formula	space group	case	experiment	functional	remark	heat of formation [eV/atom]
Mo-Ni compound MoNi	R-3m	-	-	DFT (PBEsol)	-	0.2
aluminum indium arsenide AlIn3As4	P-43m	-	-	SevenNet-l3i5 (machine-learned potential)	-	-0.3
BiScSe2Te	R3m	-	-	PBE+D3(BJ)	-	-0.9
Zr2S3Se	-	sheet	-	DFT (PBE)	-	-1.5
strontium lead zirconium oxide SrPbZr2O6	Pmm2	-	-	r2SCAN+rVV10	-	-3.2
La2Mn2O3Se2	I4/mmm	ferromagnetic order	-	DFT (PBE)	-	-2.1
NbVReWS8	Pmm2	-	-	DFT-LDA	-	-1.0
stannite-type Cu2FeSnSe4	-	-	formation enthalpy = -254 kJ/mol (298.15 K, calorimetry of direct synthesis from the elements)	SevenNet-l3i5 (machine-learned potential)	-	-0.3
gold zinc tin selenide Au2ZnSnSe4	Ama2	-	-	DFT (PBEsol)	-	-0.2
aluminum tantalum nitride Al3Ta3N8	Pm	-	-	DFT (PBEsol)	-	-1.0
indium nickel hafnium fluoride InNiHfF7	Cmcm	-	-	PBE+U	-	-3.2
Li-Pt-Ag-Ga compound LiPtAgGa	F-43m	-	-	DFT (PBEsol)	-	-0.4
lutetium aluminum tantalum oxide LuAlTa2O8	P2	-	-	DFT (PBE)	-	-3.1
WReS2Se2	P-6m2	-	-	PBE+D3(BJ)	-	-0.5
Ge7Sn5	R3	-	-	MS2	doubtful: it includes the strain energy of another functional's geometry	0.1
Re4S3Te5	P3m1	-	-	rev-vdW-DF2	-	0.1